Experiment gives AlN (P63mc) at ambient pressure a volume of 10.43 Å³/atom (diffraction).
Q: What does PBEsol give for AlN (F-43m) (at 3 GPa)?
A: The volume per atom is 10.4 Å^3/atom.

Task: estimate the PBEsol result for Hf$_{5}$RhNi$_{4}$ (#123).
Answer: volume per atom 15.7 Å^3/atom

Q: What does LDA give for SrCoZnGa2 (P4/mmm)?
A: The volume per atom is 18.6 Å^3/atom.

Task: estimate the PET-MAD-S 1.6 (machine-learned potential) result for Rh$_{6}$CoNiAl$_{8}$ (#139) (-1.5% biaxial strain in the (001) plane).
Answer: volume per atom 12.7 Å^3/atom

Task: estimate the HSEsol result for NbCoCu$_{4}$ (#216) (-3% biaxial strain in the (001) plane).
Answer: volume per atom 11.6 Å^3/atom

Task: estimate the HSE06 result for Pd$_{2}$Sn$_{3}$ (#194) (-1.5% biaxial strain in the (10-10) plane).
Answer: volume per atom 21.1 Å^3/atom

Task: estimate the rev-vdW-DF2 result for InSbSeTe$_{2}$ (#160).
Answer: volume per atom 30.1 Å^3/atom

Task: estimate the r2SCAN result for GaH$_{3}$ (#167) (at 10 GPa).
Answer: volume per atom 7.2 Å^3/atom

Experiment gives C29H23OP (Cc) a volume of 10.57 Å³/atom (273 K, diffraction).
Task: estimate the rVV10 result for C29H23OP (Cc).
Answer: volume per atom 10.0 Å^3/atom

Task: estimate the r²SCAN+rVV10 result for Lu$_{3}$PdNi$_{2}$ (#123) (+2% biaxial strain in the (100) plane).
Answer: volume per atom 18.5 Å^3/atom

Q: What does PBEsol give for WPt$_{4}$ (#87)?
A: The volume per atom is 15.0 Å^3/atom.

Task: estimate the r²SCAN+D3(BJ) result for beta-InSe (at 2 GPa).
Answer: volume per atom 27.9 Å^3/atom